Calculated properties

With r²SCAN, we obtain for Mg3Mn3Se4Te2 (space group P3m1) (remark: not the ground state) a cell volume per atom of 28.2 Å³ per atom. Calculations on CaSc₂ZrO₆ (space group R3) (at 2.5 GPa) with HSE06 yield a calculated E_g (direct) of 6.194 eV. With r²SCAN+D4, we obtain for In₂O₃ (space group C2/m) (+3% uniaxial strain along [100], other dimensions held) a calculated E_g (direct) of 1.244 eV. As measured, In2O3 (Ia-3) has an optical gap of 3.75 eV (undoped). Calculations on K₂MgBrClI₂ (space group Immm) with PBEsol yield a ΔE_f of -1.68 eV per atom. With HLE17, we obtain for Rb₃InP₂ (space group Ibam) (remark: doubtful) a hole conductivity effective mass (directional harmonic mean) of 2.068 mₑ. Calculations on GdAlO₃ (space group R-3c) with PBEsol+U+D4 yield a cell volume per atom of 10.1 Å³ per atom. As measured, GdAlO3 (Pnma) has a volume of 10.38 Å³/atom (295 K, diffraction). With PBEsol, we obtain for Cs₂InScS₄ (space group P-3m1) (remark: without LO-TO splitting) a top zone-centre optical mode of 333 1/cm. With HSE06+D3(BJ), we obtain for HfSe₂ (space group R-3m) (at 2 GPa) a calculated E_g of 0.80 eV. As measured, HfSe2 (P-3m1) at ambient pressure has a band gap of 1.1 eV. Calculations on Nb₂VMn (space group Fm-3m) with r²SCAN (remark: without LO-TO splitting) yield a top zone-centre optical mode of 271 1/cm. With PBEsol, we obtain for Cu₂AlTlSe₄ (space group I-4) a cell volume per atom of 23.1 Å³ per atom. With r²SCAN, we obtain for YSbO₃ (space group R3m) a relative permittivity ε_r (electronic contribution, averaged over directions) of 3.691, a static refractive index n(0) averaged over directions of 1.921 and a n_e − n_o of -0.070. Calculations on Sn2Se3S (space group Fmm2) with HSE06 yield a ΔE_f of -0.17 eV per atom. With LDA, we obtain for TiSiO₄ (space group Cmmm) a hole conductivity effective mass (directional harmonic mean) of 1.728 mₑ, a VRH shear modulus G of 154.7 GPa, a polycrystalline Young's modulus (Hill) of 390.9 GPa, a Poisson's ratio (Voigt–Reuss–Hill average) of 0.264 and a v_L (polycrystal) of 10.54 km s⁻¹. With rVV10, we obtain for TeSe₃O₈ (space group Ama2) (remark: doubtful) a hole conductivity effective mass (directional harmonic mean) of 1.572 mₑ. Calculations on Cu3Au-type VPt₃ (+3% uniaxial strain along [001], other dimensions held) with PBEsol yield a calculated E_g of 0.00 eV. Calculations on HfNiBi (space group F-43m) (+1.5% biaxial strain in the (110) plane) with WC yield a calculated E_g of 0.00 eV.